## trigonal W3NbSe7Te (P3m1), -3% uniaxial strain along [1-100]
GFN1-xTB (tight binding) results
density of states within about 0.4 eV of the Fermi energy: 0.369 states/eV per atom

## MoWO6 (P4mm)
vdW-DF results
volume per atom: 14.9 Å3/atom

## monoclinic C5H5Cl3Zr (P21/m), at 1.5 GPa
HSE06+D3 results
cell length a: 6.336 Å
b: 10.41 Å
c-axis lattice parameter: 6.543 Å
D_calc: 2.247 g/cm³
mean NN distance: 1.443 Å
mean distance d_avg of the 8 nearest atoms from the Zr site: 2.425 Å

## BaPd2As2 (P4/mmm), at 3 GPa
WC results
volume per atom: 20.5 Å3/atom

## As2SO2 (C2)
rev-vdW-DF2 results
calculated band gap E_g: 2.33 eV

## orthorhombic Ni3Pt2Fe2 (Cmmm), -0.5% uniaxial strain along [100]
r2SCAN results
calculated band gap E_g: 0.00 eV

## triclinic C5H4N2O3Se2 (P-1)
mTASK results
calculated E_g^dir: 3.236 eV

## rhombohedral ordered Hg0.2Mg0.8S0.2Se0.8 (R3m)
r2SCAN results
CBM effective mass: 0.18 m_0

## monoclinic Ag5Se2Cl (C2/m), +2.4% biaxial strain in the (001) plane
PET-OMat-S (machine-learned potential) results
volume per atom: 22.4 Å3/atom

## rhombohedral GaCo2Fe2 (R-3m)
PBEsol+DMFT results
largest local d moment surviving at long times in the paramagnet: 2.133 Bohr magnetons
largest instantaneous d-shell moment m_inst: 2.502 Bohr magnetons

## orthorhombic PbSiGe2 (Amm2), +1.6% uniaxial strain along [100]
PET-OMat-S (machine-learned potential) results
energy relative to the unstrained structure: 1.347 meV per atom
σ (uniaxial, tension positive): 1.008 GPa

## monoclinic AlB2N3 (C2/m)
vdW-DF results
volume per atom: 11.0 Å3/atom

## monoclinic C12H16CdN2O8 (C2/m)
rVV10 results
formation energy: -0.59 eV/atom

## tetragonal SnIn4Au2 (I4mm), -3.6% uniaxial strain along [001], other dimensions held
PBEsol results
density of states within about 0.2 eV of the Fermi energy: 0.422 states/eV per atom
energy relative to the unstrained structure: 8.480 meV per atom
σ (uniaxial, tension positive): -3.427 GPa

## monoclinic Pt2Cr (Cm)
HSE06 results
calculated band gap E_g: 0.00 eV

## PtAlO4 (Pmmm)
OFR2 results
remark: doubtful: it includes the strain energy of another functional's geometry
total-energy difference E − E(ordered I41md): 123.4 meV per atom

## tetragonal Hf2OCl5 (I4/mmm)
PBEsol results
volume per atom: 26.8 Å3/atom

## RuPd3Ir2Si3 (Cm)
r2SCAN results
volume per atom: 14.1 Å3/atom

## Cu3CS4 (I-42m), +0.5% uniaxial strain along [001]
r2SCAN+D3(BJ)-ATM results
remark: doubtful: the average over energy may be far from the value at the Fermi level itself, and can even change the other way
density of states within about 0.2 eV of the Fermi energy: 0.621 states/eV per atom

## C22H8NiO6S12 (P21/c), at 3 GPa
r2SCAN+D3(BJ) results
cell length a: 8.318 Å
b: 21.12 Å
c-axis lattice parameter: 6.890 Å
D_calc: 2.241 g/cm³
mean NN distance: 1.339 Å
minimum first-shell coordination distance d_min of C: 1.078 Å
experiment: C22H8NiO6S12 (P21/c): a = 8.634, b = 21.586, c = 7.596 Å (X-ray diffraction, on the paper's own axes)

## orthorhombic Ti5YHfSc (Amm2)
MACE-MPA-0 (machine-learned potential) results
bulk elastic modulus: 89 GPa

## orthorhombic AlAg3La2 (Fmmm), +2.25% shear strain between [001] and [010]
PBEsol results
density of states within about 0.4 eV of the Fermi energy: 0.737 states/eV per atom
energy relative to the unstrained structure: 1.220 meV per atom
shear stress σ_s: 0.757 GPa

## monoclinic C2H4O2SSe (Pc), at 1.5 GPa
rev-vdW-DF2 results
CBM effective mass: 0.94 m_0

## monoclinic MoBr4 (molybdenum tetrabromide) (C2/m), +1.6% uniaxial strain along [001], other dimensions held
rVV10 results
largest single-site spin moment (m_max): 0.759 Bohr magnetons
energy relative to the unstrained structure: 0.616 meV per atom
σ (uniaxial, tension positive): 0.423 GPa